lonsdaleite germanium
functional: r²SCAN+rVV10
volume: 22.6 Å3/atom
experimental value: Ge (Fd-3m): volume 22.64 Å³/atom (298 K, diffraction)

NaCuTiN2 (P-4m2)
functional: DFT-PBEsol
volume: 13.8 Å3/atom

α-TiNBr (Pmmn), -3% uniaxial strain along [001]
functional: PBE+D3(BJ)
volume: 17.6 Å3/atom
experimental value: unstrained TiNBr (Pmmn): volume 18.26 Å³/atom (diffraction)

orthorhombic Pt3Cu (Pmmm)
functional: MEAM (force field)
volume: 14.4 Å3/atom

hexagonal NiAl7 (P-6m2)
functional: DFT-PBEsol
volume: 15.2 Å3/atom

hexagonal Ca6AgIn (P-6m2)
functional: MACE-MPA-0 (machine-learned potential)
volume: 32.6 Å3/atom

orthorhombic BaGdSi4 (Immm), (010) plane strained biaxially by -1%
functional: SevenNet-0 (machine-learned potential)
remark: doubtful: it relaxed to a cell whose proportions differ from the given one's by over 8%
volume: 22.4 Å3/atom

LiTi8O13 (R-3)
functional: CHGNet 0.3.0 (machine-learned potential)
volume: 11.1 Å3/atom

ZrTa3Si4 (Pmm2)
functional: PET-OMat-S (machine-learned potential)
volume: 16.7 Å3/atom

tetragonal Ti3Pt2NiGe3 (I-4m2), (001) plane strained biaxially by +1.2%
functional: DFT (r2SCAN)
volume: 16.9 Å3/atom

monoclinic SnSi2 (Cm)
functional: PET-OMat-S (machine-learned potential)
volume: 25.1 Å3/atom

orthorhombic CrIrSi (Pnma)
functional: DFT-PBE
volume: 14.0 Å3/atom

YIn2AlO6 (R3), -0.8% uniaxial strain along [0001]
functional: DFT-PBEsol
volume: 11.9 Å3/atom

tetragonal K2NiO2 (I4/mmm), (001) plane strained biaxially by -2.4%
functional: DFT-PBEsol
volume: 18.7 Å3/atom
experimental value: unstrained K2NiO2 (I4/mmm): volume 20.06 Å³/atom (diffraction)

rhombohedral B2NP (R3m), (0001) plane strained biaxially by -2%
functional: GFN1-xTB (tight binding)
volume: 8.7 Å3/atom

trigonal TiWC (P3m1)
functional: RPBE
volume: 12.8 Å3/atom